DFT results

Crystal  Symmetry  Method  Remark  Enthalpy of formation [eV/atom]  lab value
ordered SnCd0.5Zn0.5O2  Pm  DFT-PBEsol  doubtful: it includes the strain energy of another functional's geometry  -1.2  -
LaFeO3 (lanthanum iron oxide)  Pm-3m  DFT-PBEsol  -  -2.5  LaFeO3 (Pnma): formation enthalpy -1374 kJ/mol, or -2.848 eV/atom (298 K)
FeCoNi  P3m1  MACE-MPA-0 (machine-learned potential)  -  0.0  -
InGa2P3  P3m1  DFT-PBEsol  -  -0.3  -
LaYCr2O6  R3  DFT-PBEsol  doubtful: it includes the strain energy of another functional's geometry  -2.8  -
SrZrO3 (strontium zirconium oxide)  P4/mbm  WC  doubtful: it includes the strain energy of another functional's geometry  -3.4  SrZrO3 (Pnma): formation enthalpy -1778.2 kJ/mol (298 K)
Hf3Ta3Al6C10  P-3m1  PET-OMat-S (machine-learned potential)  -  -0.5  -
KLuHf2Se6  Amm2  DFT-PBE  doubtful: it includes the strain energy of another functional's geometry  -1.2  -